First-principles data

1T-TiSe2 [P-3m1]; vdW-DF2 (remark: without LO-TO splitting); top zone-centre optical mode 252 cm^-1
barium nickel tantalate [P-3m1]; HSE06+D3; calculated band gap 4.91 eV
delafossite CuInO2 [R-3m]; r²SCAN+rVV10 (remark: the highest polar mode's); TO phonon frequency at Γ 625 cm^-1
hcp cobalt [P6_3/mmc]; vdW-DF3-opt2; longitudinal wave velocity vl 6.44 km s⁻¹; transverse sound velocity vt 3.51 km s⁻¹; Debye temperature θD 529 K [measured: longitudinal speed of sound 5798 m/s (hcp, polycrystal), transverse speed of sound 3.04 km/s, Debye temperature 385 K (moderate-temperature value)]
rubidium metaborate [R-3c]; LDA; a-axis lattice constant 12.930 Å; cell length c 7.392 Å [measured: a = 13.157, c = 7.743 Å (293 K)]
CaO5SiSn [C2/c]; GGA-PBEsol (remark: of the electrons alone, at long wavelengths); index of refraction 1.87; Δn 0.0513 [measured: refractive index 1.784 (malayaite, at 589 nm, single value given for biaxial mineral)]
copper diphosphide [P2_1/c]; rev-vdW-DF2; formation energy from the elements -0.13 eV atom⁻¹ [measured: formation enthalpy -121 kJ/mol, or -0.418 eV/atom (298 K)]
wurtzite cadmium sulfide; r²SCAN0; calculated direct gap Eg^dir 3.14 eV [measured: band gap 2.42 eV]
Rh2S3 [Pbcn]; PET-OMATPES (a learned potential that was trained on r²SCAN), at its own relaxed structure and not DFT's; volume 15.7 Å3/atom [measured: volume 15.54 Å³/atom (diffraction)]
orthorhombic calcium zirconate [Pnma]; PBEsol, at 300 K with vibrations, on the crystal relaxed again in that; volume 12.9 Å3/atom [measured: volume 12.87 Å³/atom (diffraction)]
rock salt sodium chloride; PBEsol, at 300 K with vibrations, on the crystal relaxed again in that; volume 22.9 Å3/atom [measured: volume 22.19 Å³/atom (diffraction)]
Na3MoO4Cl [P4/nmm], on the r2SCAN structure; PBE0; calculated direct gap Eg^dir 6.69 eV